DFT results

Compound  Symmetry  Case  experiment  Theory  Remark  Atomic volume [Å³ per atom]
Au2Ga2In  P63/mmc  uniaxial strain ∥ [0001]: +3%  -  r2SCAN  -  20.4
Co3Si4W  R3  -  -  BLYP  -  12.9
S4SnTe  P2/m  -  -  r²SCAN+D3(BJ)  -  23.8
Al2CuMnPt2Ti2  P-4m2  -  -  MACE-MPA-0 (machine-learned potential)  -  14.2
Be2IrO6Zn  R-3  -  -  MACE-MPA-0 (machine-learned potential)  -  9.8
FeSe2Tl  C2/m  -  volume 25.75 Å³/atom (diffraction)  PBEsol  not the ground state; doubtful  22.9
Ge2Mn2Tm  I4/mmm  +1.5% (110) biaxial strain  -  SevenNet-0 (machine-learned potential)  -  16.9
Pb2S3TeZn2  Amm2  at p = 2 GPa  -  CHGNet 0.3.0 (machine-learned potential)  doubtful: it relaxed to a cell whose proportions differ from the given one's by over 8%  26.6
Pd2Au5AgHg  P1  -  -  PBEsol  -  16.7
Rh6PdCu  C2/m  C2/m order with 50% unlike pairs  -  PET-OMAD-S (machine-learned potential)  -  13.4
Co3FePt  P21/m  -1.5% (001) biaxial strain  -  EAM (force field)  -  11.6
PtNi3Cu2  P-3m1  -  -  HSEsol  -  12.1
Ti4AlN3  P63/mmc  -  volume 11.33 Å³/atom (diffraction)  MACE-MPA-0 (machine-learned potential)  -  11.3
Mn2U  Imma  -  volume 15.13 Å³/atom (diffraction)  SevenNet-0 (machine-learned potential)  -  14.3
Ge4Si  R-3m  -1% (11-20) biaxial strain  -  r2SCAN  -  21.9
Ge4Ti3Zr2  P21/c  at p = 2 GPa  -  PBEsol  -  16.4